Simulation summary

formula & space group & system & theory & remark & result & experiment \\
\hline
yavapaiite-type BaGeP₂O₈ & C2/m & - & DFT-PBEsol & - & volumetric mass density 4.235 g/cm^3; average nearest-neighbor distance ⟨dNN⟩ 1.668 Å; cell parameter a 7.991 Å; lattice parameter b 5.100 Å; c 7.724 Å; angle β between the conventional lattice vectors a and c 94.97 degrees & - \\
La2GaAl2As & Imm2 & +0.8% biaxial strain in the (001) plane & DFT-PBEsol & - & cell parameter a 4.363 Å; lattice parameter b 4.376 Å; c 14.63 Å; volumetric mass density 5.666 g/cm^3; average nearest-neighbor distance ⟨dNN⟩ 2.721 Å; minimum distance from As to its nearest neighbors 2.474 Å & - \\
InAl₂N₂As & Imm2 & - & DFT-PBEsol & - & DOS within ~0.2 eV of EF 0.151 states/eV per atom & - \\
Pt2PdIrSi4 & Pm & - & DFT-PBE & - & DOS within ~0.2 eV of EF 0.239 states/eV per atom & - \\
ordered NbW₀.₅Mo₀.₅ & Pmm2 & at 8 gigapascals & DFT-PBE & - & atomic volume 16.3 Å³ per atom & - \\
WVS2Se2 & P-6m2 & - & PBE+D3(BJ) & - & net magnetization 0.14 μB/atom & - \\
GeWO₅ & Pmma & uniaxial strain ε = +1.5% along [100] & MACE-MPA-0 (machine-learned potential) & - & atomic volume 11.4 Å³ per atom & - \\
AgCuS & Cmcm & - & DFT-PBEsol & doubtful: the gap is so narrow that the bands may be crossed or inverted & computed VBM–CBM gap 0.08 eV & AgCuS (room-temperature orthorhombic (beta), Cmc21): band gap 0.9 eV (optical diffuse reflectance) \\
Sr₃HfSn₂O₉ & P4/mmm & - & SevenNet-0 (machine-learned potential) & - & single-crystal elastic constant C44 73.14 GPa; Hill-averaged Poisson ratio 0.259; vL (polycrystal) 6.320 km s⁻¹; isotropic aggregate VS 3.605 km s⁻¹; Debye temperature from elastic constants 494.7 K & - \\
GeSi₂O₆ & C222 & (001) plane strained biaxially by -0.5% & PET-OMat-S+D3(BJ) (machine-learned potential) & - & ΔE vs. the undeformed cell 0.248 meV/atom; average of the two in-plane principal stresses (tension taken as positive) -0.527 GPa & - \\
Sn₃HfO₈ & C2/m & - & PW91 & - & computed VBM–CBM gap 1.56 eV & - \\
yttrium niobate (YNbO₄) & I4₁md & - & MS2 & - & mh* (harmonic average over directions) 2.012 m_e & - \\